Computed values

Within DFT-PBE, Hf3 N4 (R-3m) is found to have an atomic volume of 12 Å^3/atom. Experimentally, Hf3 N4 (I-43d) has a volume of 10.75 Å³/atom (diffraction).
Within DFT-r2SCAN, GdSi2 (P6/mmm) is found to have a computed E_gap of 0.0 eV. As measured, GdSi2 (phase not stated) has a band gap of 0 eV (metallic, no gap).
Within DFT-HSE06, Au1 Cs1 S2 (P4/mbm) is found to have a computed minimum direct energy gap of 2.48 eV.
Ag1 Pd3 Sn8 (Pm-3m) was studied in DFT-r2SCAN, where its crystal density equals 8.16 g/cm³, its energy relative to competing phases equals 36 meV/atom, its cohesive energy equals 3.65 eV per atom and its DOS at the Fermi level equals 0.38 per eV per atom.
Br1 Cl2 Ga1 (C2/m) was studied in rev-vdW-DF2, where its net magnetization equals 0.0 μB/atom.
Within G0W0@r2SCAN, CsGaHP3O10 (P2/c) is found to have an offset of the lowest direct bandgap above the fundamental bandgap in one-shot GW before excitonic corrections of 0.00 eV.
Within r2SCANh, Li1 Mg1 P7 (P2_13) is found to have a ΔEf of -0.3 eV per atom.
Within PBEsol, from the elastic constants, W2Mo2N3 (R3m) is found to have a longitudinal sound velocity vl (polycrystalline average) of 6.93 km s⁻¹, a S-wave velocity VS of the polycrystalline aggregate of 3.85 km s⁻¹ and a Debye characteristic temperature from elastic data of 577 K.
Within DFT-HSE06, Rb1 Sc1 Te3 Zn1 (Cmcm) is found to have a computed E_gap of 1.7 eV.
Within DFT-r2SCAN, Cl6 Mn2 Na1 (C2) is found to have a crystal density of 2.93 g/cm³, an energy relative to competing phases of 64 meV/atom, a cohesive energy of 3.25 eV per atom and a DOS at the Fermi level of 0.18 per eV per atom.
Within DFT-r2SCAN, B2 Ir5 Ni1 Sc2 (P4/mbm) is found to have an atomic volume of 13 Å^3/atom.
Within DFT-r2SCAN, Cs2(BF4)Cl (I4/mcm) is found to have a crystal density of 3.52 g/cm³ and a cohesive energy of 4.51 eV per atom.
Cl2 Pd1 (Pmma) was studied in DFT-PBE, where its atomic volume equals 36 Å^3/atom. When Cl2 Pd1 (Pnnm) is measured, the volume is 23.33 Å³/atom (diffraction).
Within HSE06 with spin-orbit coupling, F6 Ir1 Li1 Pb1 (P312) is found to have a difference between the direct and fundamental band gaps (HSE06+SOC) of 0.23 eV and a SOC-induced band gap narrowing (HSE06) of 0.61 eV.
Within DD-RSH-CAM, Li4 O4 Si1 (Cm) is found to have a computed minimum direct energy gap less the fundamental gap with the dielectric-dependent range-separated hybrid DD-RSH-CAM of 0.57 eV.
In3 La4 Pd2 Y8 (I4/mmm) was studied in DFT-r2SCAN, where its ΔEf equals -0.4 eV per atom.
Ta3B2 (P4/mbm) was studied in DFT-PBE, where its atomic volume equals 13 Å^3/atom.
K1 O5 Sc1 V3 (Pm) was studied in DFT-HSE06, where its net magnetization equals 0.0 μB/atom.
K2BaSrAs2 (Pmn21) was studied in r2SCAN+rVV10, where its atomic volume equals 35 Å^3/atom.
Br1 H2 I1 O2 (P-1) was studied in r2SCAN+D4, where its energy relative to competing phases equals 300 meV/atom.
I2 O12 Sr5 (P1) was studied in DFT-PBE, where its atomic volume equals 16 Å^3/atom.
Br1 Cl1 Mn1 (Pmn2_1) was studied in r2SCAN+U+rVV10, where its atomic volume equals 24 Å^3/atom.
Bi1 Br1 Hg3 Te4 (P6_3mc) was studied in r2SCAN+D4, where its ΔEf equals -0.3 eV per atom.
Mn3Ni2Be4Tl (I4/mmm) was studied in r2SCAN+rVV10, where its largest local moment equals 3.62 μ_B, its saturation magnetic polarisation Js equals 0.00 T, its Fermi-level spin polarization magnitude equals 0.0 % and its energy of the lowest non-ferromagnetic order relative to the ferromagnetic state equals -54 meV per magnetic atom.
Within DFT-r2SCAN, Mo4 N5 Nb3 (P-6m2) is found to have a crystal density of 8.85 g/cm³, a cohesive energy of 6.30 eV per atom and a DOS at the Fermi level of 0.38 per eV per atom.
Al1 Si1 Sr1 (P-6m2) was studied in DFT-r2SCAN, where its crystal density equals 3.18 g/cm³, its energy relative to competing phases equals -35 meV/atom, its cohesive energy equals 3.82 eV per atom and its DOS at the Fermi level equals 0.38 per eV per atom.
defect chalcopyrite HgGa2Se4 (I-4) was studied in DFT-r2SCAN, where its crystal density equals 5.95 g/cm³, its energy relative to competing phases equals -31 meV/atom and its cohesive energy equals 2.93 eV per atom. As measured, it has a density of 6.18 g/cm³ (defect chalcopyrite).
Cu1 H2 K1 (C2/c) was studied in DFT-r2SCAN, where its atomic volume equals 16 Å^3/atom.
Sb1 Ti2 V1 (Ama2) was studied in DFT-r2SCAN, where its net magnetization equals 0.0 μB/atom.
Within HSEsol, I4 Li3 Tl1 (I-42m) is found to have a computed E_gap of 4.0 eV.
Within r2SCAN+U+V (U and V by linear response), CoF3 (I4/mcm) (element: Co) is found to have a fundamental gap from Hubbard-corrected r2SCAN (r2SCAN+U+V) of 4.15 eV.
Within DD-r2SCANH, Be1 F4 Li2 (Pmn2_1) is found to have a computed E_gap of 14.4 eV.